First-principles data

- Y4AlGa3O12 (P-1): SCAN0 computed energy gap 7.4 eV
- CaCuBi (P63mc), (10-10) surface plane, 4.0 Å thick film: HSE06 computed energy gap 0.7 eV
- Cs6K4AgAuBi4 (C2/m): PBEsol0 computed energy gap 1.5 eV
- CaPSe3 (P21/c), (110) surface plane, 9.0 Å thick film: vdW-DF2 computed energy gap 0.7 eV
- Ag3Ge (P63/mmc): r2SCAN computed energy gap 0.0 eV
- Sc4AlInN6 (Cmmm): r2SCAN computed energy gap 0.8 eV
- Mg5TiIr6 (Immm), (001) surface plane, 6.5 Å thick film: HSE06 computed energy gap 0.0 eV
- GaAl2N3 (C2/m), (100) surface plane, 6.2 Å thick film: HSEsol computed energy gap 2.8 eV; vs measured: GaAl2N3 (alloy, P63mc): band gap = 4.87 eV (film, optical transmittance and reflectance)
- BiSb3Se2Te4 (Pm): HSE06+D3 computed energy gap 0.4 eV
- NiPt7Sn8 (P-3m1): HSE06 computed energy gap 0.0 eV
- WCu4Al3, (110) film, about 8 Å thick, with Pt for the outermost Al: HSE06 computed energy gap 0.0 eV
- CuGePSe (R3m), (11-20) surface plane, 17.3 Å thick film: r²SCAN+SOC computed energy gap 0.0 eV
- ordered TiTa0.5Nb1.5 (P-1), (010) surface plane, 10.7 Å thick film: HSE06 computed energy gap 0.0 eV
- NiWO4 (P21/c), (010) surface plane, 9.3 Å thick film: vdW-DF-cx computed energy gap 0.6 eV; vs measured: bulk NiWO4 (monoclinic wolframite, P2/c): band gap = 3.0 eV (powder, 300 K, optical absorption)
- ordered Sn0.5Ge0.5 (P63/mmc), (0001) surface plane, slab thickness 14.1 Å, H-passivated: HSE06 computed energy gap 0.4 eV
- ZrAg5 (C2/m), (110) surface plane, 11.0 Å thick film: HSE06 computed energy gap 0.0 eV
- BaPd2InGe (P4/nmm), (100) surface plane, 9.0 Å thick film: HSEsol computed energy gap 0.0 eV
- ZrTiSn (I4/mmm), (100) surface plane, 4.0 Å thick film: PBEsol computed energy gap 0.0 eV
- Sr2Cu2ZnO2S2 (I4/mmm), (100) surface plane, 4.0 Å thick film: MS-PBEl computed energy gap 0.2 eV; vs measured: bulk Sr2Cu2ZnO2S2 (I4/mmm): band gap = 2.7 eV
- V5Ru2Fe (I4/mmm), (100) surface plane, 8.3 Å thick film: HISS computed energy gap 0.0 eV
- Hf4ZrRh (P4/mmm): r2SCAN computed energy gap 0.0 eV
- MgSc2Se (R-3m), (11-20) surface plane, 9.0 Å thick film: PBEsol computed energy gap 0.0 eV
- Co3Si, (100) film, about 8 Å thick, with Fe for the outermost Co: HSE12s computed energy gap 0.0 eV
- ordered Sr1.5Ca0.5Zn (P4mm), (110) surface plane, 10.9 Å thick film: HSE06 computed energy gap 0.0 eV
- Ag2TlAsS4 (I222): rSCAN computed energy gap 0.9 eV
- SrScAs (P4/nmm): r²SCAN-L computed energy gap 0.0 eV
- LaCoO3 (Pnma), (100) surface, 10.6 Å film: HSE06 (remark: doubtful) computed energy gap 0.9 eV; vs measured: bulk LaCoO3 (perovskite, R-3c): band gap = 0.5 eV (low-spin state, t2g to eg gap)
- NbNi2Zn3 (P4/mmm), (101) surface plane, 10.9 Å thick film: PBEsol computed energy gap 0.0 eV
- K4Hf3TiS8 (R-3m): r2SCAN computed energy gap 0.0 eV
- MgHfZrPd (P4mm), (110) surface plane, 6.9 Å thick film: HSE06 computed energy gap 0.0 eV
- InAl4AsP4 (Imm2): HSE06 computed energy gap 1.7 eV
- MgIn2Se4 (I-42m), (101) surface, 15.5 Å film: HSE12 computed energy gap 2.2 eV